AM05 predicts that orthorhombic Pt-Pd compound Pt3Pd [Cmmm] (+1% [100] uniaxial strain) has a D(E) averaged from about 0.2 eV below to about 0.2 eV above EF of 1.812 states/eV per atom.

PBE predicts that rhombohedral AuK5CO [R3m] has a D(E) averaged from about 0.2 eV below to about 0.2 eV above EF of 0.835 states/eV per atom.

PBEsol gives monoclinic iron chromium selenide (FeCr2Se4) [C2/m] (under biaxial strain of +1.5% in the (010) plane) a D(E) averaged from about 0.2 eV below to about 0.2 eV above EF of 0.928 states/eV per atom.

PBE gives RhAgCu4 [Cm] a D(E) averaged from about 0.2 eV below to about 0.2 eV above EF of 0.487 states/eV per atom.

r²SCAN predicts that Heusler Co2MnGe (in the MnCo2Si lattice) has a D(E) averaged from about 0.2 eV below to about 0.2 eV above EF of 0.272 states/eV per atom, a mean Fermi velocity ⟨vF⟩ of 5.986 10⁵ m/s, a spin polarization near the Fermi level of 93.25 % and a maximum local spin moment of 3.156 μB. When unstrained Co2MnGe (Fm-3m) is measured, the ordered moment is 3.25 μB (for Mn, XMCD).

LAK predicts that GdPd [Cmcm] has a D(E) averaged from about 0.2 eV below to about 0.2 eV above EF of 0.570 states/eV per atom, a mean Fermi velocity ⟨vF⟩ of 4.885 10⁵ m/s, a spin polarization near the Fermi level of 10.07 % and a maximum local spin moment of 6.884 μB.

PBEsol gives tetragonal ZrZn4Sb2As2 [P4/mmm] (under biaxial strain of -3% in the (001) plane) a D(E) averaged from about 0.2 eV below to about 0.2 eV above EF of 0.378 states/eV per atom and a mean in-plane normal stress in the tension-positive convention of -4.164 GPa.

LDA predicts that trigonal Hf2NbC2N [P3m1] has a D(E) averaged from about 0.2 eV below to about 0.2 eV above EF of 0.267 states/eV per atom.

optB88-vdW gives trigonal HfWSTe3 [P3m1] (in the WMoSTe3 lattice) a D(E) averaged from about 0.2 eV below to about 0.2 eV above EF of 0.415 states/eV per atom.

PBEsol gives hexagonal titanium molybdenum aluminum carbide (TiMoAlC) [P-6m2] (pressure: 8 GPa) a D(E) averaged from about 0.2 eV below to about 0.2 eV above EF of 0.505 states/eV per atom.

PBE gives monoclinic palladium platinum germanide (PdPtGe) [Pm] a D(E) averaged from about 0.2 eV below to about 0.2 eV above EF of 0.239 states/eV per atom.

PBE predicts that monoclinic Ni3PdSiGe3 [Pm] has a D(E) averaged from about 0.2 eV below to about 0.2 eV above EF of 0.333 states/eV per atom.